Computed values

| compound | space group | case | functional | remark | volume [Å³ per atom] | observed |
|---|---|---|---|---|---|---|
| TiPt3Au2 | Cmmm | - | DFT (r2SCAN) | - | 16 | - |
| S1 Se7 Sn3 Ta1 | P3m1, no. 156 | - | SCAN+rVV10 | - | 25 | - |
| Ag1 Cd2 Ga1 Se4 | Cm, no. 8 | - | AM05 | - | 27 | - |
| ordered PdSi₀.₂₅Ge₀.₇₅ | Pmm2, no. 25 | - | DFT (PBEsol) | - | 19 | - |
| K3Na2AuO2Te | P-4m2 | - | DFT (r2SCAN) | - | 27 | - |
| C₈H₁₀ | P2₁/c, no. 14 | under 2 GPa pressure | rVV10 | - | 8 | C8H10 (P21/c) at ambient pressure: volume = 9.18 Å³/atom (160 K, diffraction) |
| Ag1 Zr2 | I4/mmm, no. 139 | - | DFT (r2SCAN) | - | 21 | volume = 21.08 Å³/atom (diffraction) |
| Hf1 In1 Ti1 | P4/nmm, no. 129 | - | DFT (r2SCAN) | - | 21 | - |
| Ga3 In1 P1 Sb3 | Amm2, no. 38 | +1.5% (100) biaxial strain | PET-MAD-S 1.6 (machine-learned potential) | - | 29 | - |
| Pt3 Se7 Te1 Zr1 | P3m1, no. 156 | -1.5% [112̄0] uniaxial strain | r2SCAN+D3(BJ) | - | 23 | - |
| Hf1 S3 Se5 Zr3 | Cm, no. 8 | - | SevenNet-0+D3(BJ) (machine-learned potential) | - | 23 | - |
| As1 Pd1 Pt2 Te1 | P2₁/m, no. 11 | - | DFT (PBEsol) | - | 19 | - |
| Cd1 Cu7 | Fm3̄m, no. 225 | - | GFN1-xTB (tight binding) | - | 15 | - |
| Mg1 Mo2 N4 Zn1 | P3̄m1, no. 164 | -2.4% [0001] uniaxial strain | DFT (PBEsol) | - | 10 | - |
| F1 S1 Sm1 | P4/nmm, no. 129 | under 4 GPa pressure | DFT (r2SCAN) | - | 17 | F1 S1 Sm1 (P4/nmm) at ambient pressure: volume = 17.18 Å³/atom (diffraction) |
| Pd5Si | C2/m | - | DFT (PBEsol) | - | 14 | - |
| Ag3 Cu1 Te8 Tl4 | P4̄, no. 81 | - | DFT (PBEsol) | - | 33 | - |
| Mn2 W1 | Fd3̄m, no. 227 | - | DFT (PBEsol) | - | 12 | - |
| Al1 Cd1 F5 | Immm, no. 71 | - | PET-MAD-S 1.6 (machine-learned potential) | - | 13 | - |
| Mo1 N4 Ru2 Ti1 | P3̄m1, no. 164 | - | DFT (r2SCAN) | - | 10 | - |
| Au3 Cu1 Re1 | C2/c, no. 15 | -1% (100) biaxial strain | hybrid DFT (HSE06) | doubtful | 16 | - |
| As3 B4 Sb1 | P4̄3m, no. 215 | - | GFN1-xTB (tight binding) | - | 14 | - |
| C1 Ge1 W4 | P2/c, no. 13 | - | DFT (PBEsol) | - | 15 | - |
| GaNbO₄ (gallium orthoniobate) | Cmmm, no. 65 | - | PET-OMat-S (machine-learned potential) | - | 11 | GaNbO4 (C2): volume = 12.59 Å³/atom (diffraction) |
| Mg4SSe2Te | Pmm2 | at 2 GPa | DFT (r2SCAN) | - | 26 | - |
| S1 Sc2 Se2 | R3m, no. 160 | - | vdW-DF2 | - | 25 | - |
| BaSi2 | P4332 | at 3 GPa | DFT (r2SCAN) | - | 24 | BaSi2 (P-3m1) at ambient pressure: volume = 25.20 Å³/atom (diffraction) |
| Ga6 O1 S2 Se6 | Imm2, no. 44 | - | DFT (PBEsol) | - | 23 | - |
| InAl6P7 | R3m | +2% uniaxial strain along [11-20] | DFT (PBEsol) | - | 21 | - |
| C₁₂H₄N₂O₂ | P1̄, no. 2 | - | HSE06+D3 | - | 11 | - |
| Co1 Fe1 Mn1 Ni1 | Pmmm, no. 47 | under 3 GPa pressure | DFT (PBEsol) | - | 10 | - |
| Cs2LuScTe4 | R-3m | - | SevenNet-0 (machine-learned potential) | - | 38 | - |